First-principles data

Calculations on Co2PtPdSi2 [P4mm, tetragonal] with hybrid DFT (HSE06) yield a density of states within about 0.2 eV of the Fermi energy of 0.345 states/eV per atom, a shear modulus (VRH average) of 82.05 GPa, a Young's modulus E in the Hill approximation of 219.8 GPa, a stiffness matrix element C11 of 299.9 GPa, a stiffness matrix element C12 of 179.4 GPa and a stiffness matrix element C13 of 179.9 GPa. Calculations on KAlS2 [P-4m2] with WC yield an atomic volume of 25.8 Å3/atom. Calculations on HfZrMg10 [C2/m, monoclinic] with hybrid DFT (HSE06) yield an atomic volume of 22.2 Å3/atom. With DFT (PBEsol), we obtain for K2TeSOF4 [Cm, monoclinic] a lowest q = 0 optical phonon frequency ν_opt (minus sign if imaginary) of 44.98 1/cm, an average high-frequency dielectric constant of 2.453 and a n_avg (long-wavelength limit, mean over directions) of 1.566. Calculations on Mg2Zn3CdS2Se4 [P1, triclinic] with hybrid DFT (HSE06) yield a computed E_g of 2.85 eV. Calculations on Zr4GaC2S [P-6m2, hexagonal] with DFT (PBEsol) (remark: without LO-TO splitting) yield a highest-frequency Γ mode without LO–TO splitting of 581 1/cm. Calculations on ZrNbV4 [F-43m, cubic] with DFT (r2SCAN) yield a crystallographic density D_x of 6.833 g/cc, a ⟨d_NN⟩ of 2.698 Å, a unit cell dimension a of 7.224 Å and a mean distance between the zirconium site and the 16 closest atoms of 3.028 Å. With DFT (LDA), we obtain for GaAl3N4 [P-43m, cubic] (-0.75% biaxial strain in the (111) plane) a computed E_g (direct) of 3.356 eV. When Al0.75Ga0.25N (alloy, wurtzite, P63mc) is measured, the band gap is 5.25 eV (film, 300 K, deep-UV photoluminescence).